formula; space group; case; observed; method; result
Ga2In4P3Sb3; Cm; -1.6% biaxial strain in the (001) plane; -; PBEsol; cell volume per atom 27.2 Å³/atom
HfZrGe2O8; I-4; -; -; r²SCAN; calculated Eg (direct) 4.838 eV
Cu3NaO2; R-3m; -; -; HSE06; calculated band gap 2.72 eV
BaO3Ti; Amm2; -; BaO3Ti (P4mm): band gap 3.3 eV (n-type); HSE06; calculated band gap 3.85 eV
Cu2FeS4Sn; Fmm2; +1.12% shear strain between [010] and [100]; -; r²SCAN; magnetic moment 0.00 μB/atom
AlCuTi2; Cmmm; +3.6% uniaxial strain along [100]; -; r²SCAN; cell volume per atom 15.2 Å³/atom
AlGaIn2N4; Pm; -; -; PBEsol; average electron effective mass 0.10 m₀
PdSe2; Pa-3; -1.5% biaxial strain in the (010) plane; unstrained PdSe2 (layered pentagonal, Pbca): band gap 0.5 eV (optical transmission and reflection); r²SCAN+rVV10; calculated band gap 0.00 eV